Computed values

Compound, Space group, Case, Method, Remark, Result, experiment
Mo3 S5 Te1, -, "V_S⁰ center (site 4 of 5) in a sheet, 27-atom supercell", HSEsol, doubtful, ionization energy 5.69 eV, -
monoclinic Hf1 S6 Se2 Sn3, No. 6, "V_Sn⁰ center (next to 6 S), 24-atom supercell", r2SCAN+D3(BJ), -, average outward displacement of the defect's nearest neighbors -0.327 Å; largest displacement of a host atom 2.225 Å, -
Sr2PbO4-type Cd2SnO4, -, "vanadium substituting for Sn, substitution level 1/4", GGA-PBEsol, -, energy of substitution -1.37 eV, -
tetragonal Ge1 O4 Ti1, No. 119, "(100) slab, 5.6 Å thick", HSE06, -, surface formation energy 0.75 J m-2, -
cubic Al1 Ir1 Li1 Nb1, No. 216, "Li_Ir⁰ center, 32-atom supercell", r²SCAN, -, average outward displacement of the defect's nearest neighbors -0.027 Å; largest displacement of a host atom 0.042 Å, -
hexagonal C1 Mo2 N2 Ta1, No. 187, "V_Ta⁰ center, 24-atom supercell", optB86b-vdW, -, average DOS within approximately ±0.4 eV of the Fermi level 0.318 states/eV per atom, -
trigonal Mo1 S3 Te1 Ti1, No. 156, "Bi_Mo center (next to 6 S), substitution level 1/6", HSE06+D3(BJ), -, average DOS within approximately ±0.4 eV of the Fermi level 0.248 states/eV per atom, -
hexagonal As1 Cs1 Zn1, No. 187, "(11-20) slab, 8.4 Å thick", GGA-PBEsol, -, ionization energy 3.40 eV, -
monoclinic Br1 Ca1 I2 K1, No. 11, -, r²SCAN, -, calculated smallest valence-to-conduction band gap at the same k-point 4.432 eV, -
orthorhombic In1 Pd4 Sb3, No. 44, -, GGA-PBEsol, -, average DOS within approximately ±0.4 eV of the Fermi level 0.451 states/eV per atom; GH 31.63 GPa; modulus of elasticity (Hill average) 87.36 GPa; Poisson's ratio (Voigt–Reuss–Hill average) 0.381; longitudinal wave speed cL in a polycrystal 4.174 km s⁻¹; isotropic aggregate VS 1.831 km s⁻¹, -
tetragonal Bi1 La2 N1, No. 129, "(100) slab, 7.2 Å thick", BLYP, -, E_vac − E_CBM 2.14 eV, -
Sr1 Tl3, -, "(111) film, thickness ≈ 8 Å, La substituted for the outermost Sr", HSEsol, "doubtful: the k-mesh, or the interpolation on it, may be too coarse", average DOS within approximately ±0.2 eV of the Fermi level 0.547 states/eV per atom, -
orthorhombic Al2 Ru1, No. 70, "(001) slab, 11.0 Å thick", HSE06, -, calculated electronic band gap 0.00 eV, "bulk Al2 Ru1 (Fddd): band gap 0.3 eV (polycrystal, 95% dense, Arrhenius fit of resistivity above 500 K)"
tetragonal Ir1 Sc4 Zn3, No. 123, "V_Ir⁰ center, 32-atom supercell, referenced to the pure elements", MACE-MPA-0 (machine-learned potential), -, formation enthalpy 2.85 eV, -
Ti3Nb2Al2, R-3m, "(10-11) surface, 7.6 Å film", HSE06, -, E_vac − EF 3.58 eV, -
orthorhombic Ba2 F6 Pb1, No. 71, "(100) slab, 8.6 Å thick", N12, -, E_vac − E_CBM 1.18 eV, -
monoclinic Hg1 K2 Te2, No. 12, "(010) slab, 14.1 Å thick", r²SCAN, -, surface formation energy 0.13 J m-2, -
Nb3Pd, Cmmm, "(010) surface, 4.4 Å film", HSE06, -, E_vac − EF 4.28 eV, -
tetragonal Ca2 Mg1 Pd3 Sb4, No. 115, "Sc_Ca center, substitution level 1/8", r²SCAN, -, energy of substitution 0.99 eV, -
Y6CSe5, C2/m, -, r2SCAN+SOC, -, average DOS within approximately ±0.4 eV of the Fermi level 0.394 states/eV per atom, -
hexagonal Hf2 Si1, No. 189, -, WC, -, average DOS within approximately ±0.2 eV of the Fermi level 0.457 states/eV per atom, -
rhombohedral Rh3 Si1 Zr2, No. 166, -, r2SCAN-L, -, average DOS within approximately ±0.4 eV of the Fermi level 0.720 states/eV per atom, -
Cd4Hg3Se3Te4, Cm, "neutral Te vacancy (site 3 of 4), 42-atom cell, from the pure elements", MACE-MPA-0 (machine-learned potential), -, formation enthalpy 1.17 eV, -
orthorhombic Fe2 Pd7, No. 69, "(010) slab, 11.3 Å thick", HSE06, -, average DOS within approximately ±0.2 eV of the Fermi level 0.336 states/eV per atom; spin polarization near EF -36.07 %; max. atomic spin moment ms 3.828 μB, -
tetragonal Ni3 Pt2, No. 139, "(101) slab, 5.3 Å thick", GGA-PBEsol, -, spin polarization near EF -55.99 %; max. atomic spin moment ms 0.806 μB, -
monoclinic Pb4 Se2 Sn1 Te3, No. 8, "Pb_Se⁰ center (next to 4 Pb and 2 Sn), 30-atom supercell", r²SCAN, -, average outward displacement of the defect's nearest neighbors 0.054 Å; largest displacement of a host atom 0.330 Å, -
hexagonal Ga3 In2 Ni1 Y3, No. 189, "(10-10) slab, 12.3 Å thick", r²SCAN, -, average DOS within approximately ±0.2 eV of the Fermi level 0.516 states/eV per atom, -
In2AlGaO6, Cm, -, LDA, doubtful: it includes the strain energy of another functional's geometry, excess enthalpy over a mechanical mixture of Cmc21 InGaO3 and Cmc21 InAlO3 1.879 meV per atom, -
tetragonal Co4 Mg1 Sn6, No. 121, "(001) slab, 9.3 Å thick", LDA, -, E_vac − EF 4.69 eV, -
hexagonal Mo1 N3 Ta2, No. 187, "P_N center (next to 6 Ta), substitution level 1/12", r²SCAN, -, energy of substitution 3.12 eV, -
Ti5Ru3, -, "(110) film, about 9 Å thick, with Fe for the outermost Ru", SOGGA, -, E_vac − EF 4.12 eV, -
tetragonal Co1 Fe1 Mn1 Pd1, No. 99, -, SOGGA, -, average DOS within approximately ±0.4 eV of the Fermi level 1.251 states/eV per atom; spin polarization near EF 11.53 %; max. atomic spin moment ms 2.694 μB, -